{"compound": "fcc thallium", "system": "(100) slab", "method": "DFT-r2SCAN", "work function [eV]": 3.52, "observed": "Tl (P63/mmc): work function 3.7 eV (average over several experimental determinations)"}
{"compound": "alpha-yttrium disilicate", "space_group": "P-1", "method": "DFT-HSE06", "calculated least direct gap [eV]": 6.68, "calculated band gap with spin-orbit coupling [eV]": 6.54}
{"compound": "LiZnBO3", "space_group": "Cc", "method": "a fit to the RPA's screening (on r2SCAN's bands)", "inverse range of the screening [Å⁻¹]": 1.44}
{"compound": "Sm2Ti2O7", "space_group": "Fd-3m", "method": "a search for surface states (r2SCAN)", "remark": "4f levels left out", "calculated reach of empty surface states into the gap [eV]": 0.00, "calculated reach of filled surface states into the gap [eV]": 0.28, "calculated part of the gap that surface states fill [eV]": 0.28}
{"compound": "α-thorium disilicide", "system": "(105) slab", "method": "DFT-r2SCAN", "work function [eV]": 3.58}
{"compound": "NbPdSi", "space_group": "Pnma", "system": "(001) surface", "method": "DFT (LDA)", "surface energy [J/m2]": 2.64}
{"compound": "MnPd5Si", "space_group": "P4/mmm", "method": "r2SCAN+rVV10", "mean energy of a set of vacancies [eV]": 1.60}
{"compound": "triclinic magnesium pyroborate", "method": "DFT-HSE06", "volume [Å³/atom]": 9.5, "observed": "volume 9.57 Å³/atom (diffraction)"}
{"compound": "Nb2PtTe6", "space_group": "P-31m", "system": "(0001) slab", "method": "r2SCAN+rVV10", "work function [eV]": 4.60}
{"compound": "stillwellite-type lanthanum borogermanate", "space_group": "P31", "method": "DFT-r2SCAN", "bulk modulus [GPa]": 143}
{"compound": "HgNi7Al16O32", "space_group": "Cm", "method": "r2SCAN+U", "density [g/cm³]": 4.79, "energy above competing phases [meV/atom]": 68}
{"compound": "Zr2GaN", "space_group": "P63/mmc", "system": "neutral N vacancy, N-rich", "method": "DFT-r2SCAN", "defect formation energy [eV]": 4.80}